First-principles data

* Al$_{3}$BN$_{4}$, isolated sheet: PBE+D3(BJ) (remark: doubtful: it includes the strain energy of another functional's geometry) energy of formation -0.72 eV/atom
* AgInCl4 (silver indium chloride) [C2/m, monoclinic]: LDA computed smallest direct gap 1.621 eV
* NiCoW$_{2}$ (110) surface [Pmmm], slab thickness = 10.9 Å: GGA-PBE surface energy 2.61 J/m2
* Pt$_{3}$Ni$_{3}$Zr$_{4}$Hf$_{2}$Ge$_{6}$ [P-4m2]: GGA-PBEsol energy of formation -0.90 eV/atom
* AlRu$_{3}$YSi [P-6m2], Al$_{\mathrm{Y}}$[0], 36-atom cell, chemical potentials of the pure elements: PET-OMat-S (machine-learned potential) defect formation energy 3.24 eV
* SnSi5 [Imm2]: r²SCAN (remark: doubtful) mean electron mass 0.27 m_e
* FeRu3Zn2Ge2 [I4mm]: LDA (remark: doubtful: it includes the strain energy of another functional's geometry) energy of formation -0.04 eV/atom
* ScGaAl2O6 [R3]: GGA-PBEsol shear modulus (Hill average) 109.7 GPa, Young's modulus (Hill average) 280.4 GPa, highest zone-centre vibration of the computed cell 698.0 cm⁻¹, energy of mixing from ScAlO3 and GaAlO3 in the R3c structure 16.66 meV/atom, Poisson's ratio (Hill average) 0.278, longitudinal speed of sound in a polycrystal 8.777 km/s
* Ru2CoCuAl2 [Cmmm], (100) surface, 6.2 Å film: WC density of states within about 0.2 eV of the Fermi level 1.188 states/eV per atom, spin polarisation near the Fermi level -24.26 %, largest spin moment on one atom 1.543 μB
* Ir$_{2}$MgSi [Fm-3m], Si$_{\mathrm{Ir}}$[0], 32-atom cell, chemical potentials of the pure elements: GGA-PBEsol defect formation energy 2.36 eV
* Mo$_{2}$WTa$_{2}$ [Fmmm]: EAM (force field) shear modulus (Hill average) 100.3 GPa, Young's modulus (Hill average) 264.7 GPa, Poisson's ratio (Hill average) 0.320, longitudinal speed of sound in a polycrystal 5.061 km/s, transverse speed of sound in a polycrystal 2.603 km/s, elastic Debye temperature 340.5 K
* GeSiO4 [P21], neutral Si interstitial, 24-atom cell, from the pure elements: PBE+D3(BJ) (remark: doubtful: it includes the strain energy of another functional's geometry) defect formation energy 0.69 eV
* zirconium germanate (ZrGeO$_{4}$) [Cmmm], (010) surface, slab thickness = 16.7 Å: r²SCAN computed smallest direct gap 1.576 eV
* ScLi (100) surface [P4/nmm], slab thickness = 9.6 Å: BLYP (remark: doubtful: it includes the strain energy of another functional's geometry) surface energy 0.81 J/m2
* ScInN2 [R-3m], (10-10) surface, 5.6 Å film: GGA-PBEsol surface energy 2.58 J/m2
* LiTaO3 [R-3c]: GGA-PBEsol computed band gap 3.23 eV; vs experiment: LiTaO3 (R3c): band gap 4.8 eV (powder, UV-vis diffuse reflectance)
* NbTiO$_{4}$ (100) surface [Cmmm], slab thickness = 13.4 Å: GGA-PBE surface energy 0.54 J/m2
* NbTaLuYO$_{8}$ [P2]: MACE-MPA-0 (machine-learned potential) energy of formation -3.36 eV/atom
* ordered W$_{0.5}$Mo$_{0.5}$Te$_{2}$ [Pmn2$_{1}$], isolated sheet, 2-layer-thick film: LDA work function 4.68 eV
* PrFe$_2$GaSb [I4mm, #107], (100) facet, 4.1-Å-thick slab: LDA (remark: doubtful) surface energy 1.42 J/m2
* wurtzite cadmium selenide (10-10) surface [P6$_{3}$mc], slab thickness = 15.2 Å: HSE electron affinity 4.33 eV; vs experiment: CdSe (wurtzite, P63mc): electron affinity 4.95 eV (300 K)
* 6R-tantalum disulfide: rVV10 density of states within about 0.4 eV of the Fermi level 0.534 states/eV per atom
* alpha-Ta2C [P-3m1], (10-10) surface, 8.0 Å film: GGA-PBE (remark: doubtful: it includes the strain energy of another functional's geometry) surface energy 3.71 J/m2
* MgCaLi$_{4}$Si$_{2}$ [R3m], V$_{\mathrm{Mg}}$[0], 32 atoms/cell: GGA-PBE density of states within about 0.4 eV of the Fermi level 0.261 states/eV per atom
* AlSb [F-43m], neutral Al-on-Sb antisite, 32-atom cell: PBE+D4 largest spin moment on one atom 0.000 μB
* VPt3Se8 [P-3m1], sheet, 1 layer: PBE+D3(BJ) cleavage energy 0.72 J/m2
* Cu$_{2}$LiP$_{2}$ [I4/mmm], S$_{\mathrm{P}}$, 10% S doping: LAK density of states within about 0.4 eV of the Fermi level 0.193 states/eV per atom
* magnesium telluride (MgTe), thin film exposing the (110) face, roughly 12 Å in thickness, outermost Te sites occupied by S: LDA computed smallest direct gap 0.670 eV
* Al4SiO8 [C2/m]: GGA-PBEsol volume 9.6 Å³/atom
* Ag$_{3}$Mg (100) surface [I4/mmm], slab thickness = 4.1 Å: GGA-PBEsol work function 4.19 eV
* BaNbMnAs2 [I-4m2], (100) surface, 8.0 Å film: GGA-PBE (remark: doubtful: it includes the strain energy of another functional's geometry) surface energy 1.11 J/m2
* marcasite ruthenium diphosphide (100) surface, slab thickness = 5.1 Å: CHGNet 0.3.0 (machine-learned potential) surface energy 1.20 J/m2